First-principles data

Formula & Space group & System & Functional & Result & lab value \\
\hline
YTaO$_4$ & P2$_1$ & - & DFT-PBE & lattice constant a 5.192 Å; lattice constant b 5.211 Å; lattice constant c 5.418 Å; density 7.634 g/cm³; mean distance to the nearest neighbour 2.038 Å; β of the conventional cell 97.82 ° & YTaO4 (phase not stated): density 7.5 g/cm³ (Nb-activated phosphor) \\
Si$_3$CGe$_2$ & I-4m2 & - & DFT-PBE & lattice constant a 3.655 Å; lattice constant c 15.80 Å; density 3.800 g/cm³; mean distance to the nearest neighbour 2.212 Å; shortest distance between two atoms 2.077 Å & - \\
hexagonal diamond Sn & P6$_3$/mmc & substitutional phosphorus atom (P$_\text{Sn}$), site fraction 1/36 & DFT-PBEsol & lattice constant a 4.596 Å; lattice constant c 7.530 Å; mean distance from the doped site to its 4 nearest neighbours 2.655 Å; change in volume per atom -1.267 % & - \\
Mg$_2$SnSiAs$_4$ & C2 & at a (110) biaxial strain of -3% & DFT-PBEsol & lattice constant a 8.229 Å; lattice constant b 10.96 Å; lattice constant c 5.997 Å & - \\
CoFe$_2$O$_4$ & Fd-3m & - & DFT-PBEsol & lattice constant a 8.016 Å & a = 8.392 Å \\
CsCl-type CsI & Pm-3m & - & DFT-PBE & lattice constant a 4.670 Å; density 4.236 g/cm³; mean distance to the nearest neighbour 4.044 Å; shortest distance between two atoms 4.044 Å & a = 4.56 Å (CsCl type), density 4.51 g/cm³ (CsCl type) \\
Ti3Ta3Al2C4 & P-3m1 & Zr substituting for Ta (6-fold site), 1 in 12 & DFT-PBEsol & lattice constant a 3.087 Å; lattice constant c 18.64 Å; mean distance from the doped site to its 6 nearest neighbours 2.269 Å; change in volume per atom 0.713 % & - \\
Zr$_3$TiC$_4$ & Pm-3m & chlorine-for-carbon substitution (Cl$_\text{C}$) (next to 6 Zr), site fraction 1/16 & DFT-r2SCAN & lattice constant a 4.673 Å; mean distance from the doped site to its 6 nearest neighbours 2.486 Å; change in volume per atom 2.476 % & - \\
TaGeSi & P3212 & - & DFT-PBEsol & lattice constant a 4.853 Å; lattice constant c 6.644 Å & - \\
wakefieldite (YVO$_4$) & - & hafnium-for-vanadium substitution (Hf$_\text{V}$), site fraction 1/6 & DFT-PBEsol & lattice constant a 7.128 Å; lattice constant c 6.350 Å; mean distance from the doped site to its 4 nearest neighbours 1.927 Å; change in volume per atom 2.713 % & - \\
PtPdSe$_3$S & P2$_1$ & - & rev-vdW-DF2 & lattice constant a 5.709 Å; lattice constant b 7.838 Å; lattice constant c 5.816 Å & - \\
InGa$_3$Se$_2$S$_2$ & P3m1 & arsenic-for-sulfur substitution (As$_\text{S}$) (next to 3 Ga), site fraction 1/8 & PBE+D3(BJ) & lattice constant a 3.779 Å; lattice constant c 15.74 Å; mean distance from the doped site to its 3 nearest neighbours 2.428 Å; change in volume per atom 0.119 % & - \\
brookite (TiO$_2$) & - & antimony-for-titanium substitution (Sb$_\text{Ti}$), site fraction 1/16 & DFT-PBE & lattice constant a 5.205 Å; lattice constant b 9.287 Å; lattice constant c 5.518 Å; mean distance from the doped site to its 6 nearest neighbours 2.023 Å; change in volume per atom 1.235 % & - \\
MoVS$_2$Se$_2$ & P-6m2 & chlorine-for-sulfur substitution (Cl$_\text{S}$), site fraction 1/8 & PBE+D3(BJ) & lattice constant a 3.210 Å; lattice constant c 12.15 Å; mean distance from the doped site to its 3 nearest neighbours 2.445 Å; change in volume per atom 0.765 % & - \\
Cu$_2$GaAlSe$_4$ & I-4 & - & DFT (LDA) & lattice constant a 5.507 Å; lattice constant c 10.93 Å & - \\
Si$_4$GeSn$_3$ & P2 & bismuth-for-silicon substitution (Bi$_\text{Si}$) (site 1 of 3), x_Bi = 6.25% & DFT-r2SCAN & lattice constant a 5.940 Å; lattice constant b 5.929 Å; lattice constant c 5.961 Å; mean distance from the doped site to its 4 nearest neighbours 2.798 Å; change in volume per atom 2.809 % & - \\
WMoS$_4$ & P-6m2 & bismuth-for-tungsten substitution (Bi$_\text{W}$), site fraction 1/4 & PBE+D3(BJ) & lattice constant a 3.258 Å; lattice constant c 11.92 Å; mean distance from the doped site to its 6 nearest neighbours 2.620 Å; change in volume per atom 5.338 % & - \\
alpha-SnSe & - & - & r2SCAN+rVV10 & lattice constant a 11.60 Å; lattice constant b 4.131 Å; lattice constant c 4.568 Å; density 5.997 g/cm³; mean distance to the nearest neighbour 2.755 Å; mean spacing of the layers 5.802 Å & a = 11.5, b = 4.15, c = 4.44 Å (orthorhombic GeS-type layered (gamma phase), ceramic, 300 K, Pnma setting, powder XRD, on the paper's own axes), density 6.179 g/cm³ \\
perovskite BaZrS$_3$ & Pnma & - & DFT-PBEsol & lattice constant a 7.074 Å; lattice constant b 9.919 Å; lattice constant c 6.938 Å & a = 7.076, b = 9.991, c = 7.027 Å (single crystal, 296 K, single-crystal X-ray diffraction, on the paper's own axes) \\
TiTa$_3$C$_3$ & R3m & zirconium-for-tantalum substitution (Zr$_\text{Ta}$) (site 1 of 3), site fraction 1/12 & DFT (LDA) & lattice constant a 3.088 Å; lattice constant c 29.81 Å; mean distance from the doped site to its 6 nearest neighbours 2.269 Å; change in volume per atom 1.090 % & - \\
InGa4As5 & I-4 & - & DFT-PBEsol & lattice constant a 9.112 Å; lattice constant c 5.768 Å; density 5.328 g/cm³; mean distance to the nearest neighbour 2.480 Å; shortest distance between two atoms 2.464 Å & - \\
C2Si & P3m1 & Ga substituting for C (site 4 of 4), 2.78% Ga & DFT-r2SCAN & lattice constant a 2.954 Å; lattice constant c 7.261 Å; mean distance from the doped site to its nearest neighbour 1.831 Å; change in volume per atom 2.847 % & - \\
TaNbC2 & P-3m1 & - & DFT-PBE & lattice constant a 3.169 Å; lattice constant c 15.51 Å & - \\
Si$_6$CGe$_5$ & P3m1 & antimony-for-germanium substitution (Sb$_\text{Ge}$) (site 1 of 5), site fraction 1/15 & DFT-PBE & lattice constant a 3.860 Å; lattice constant c 18.87 Å; mean distance from the doped site to its 4 nearest neighbours 2.571 Å; change in volume per atom 1.551 % & - \\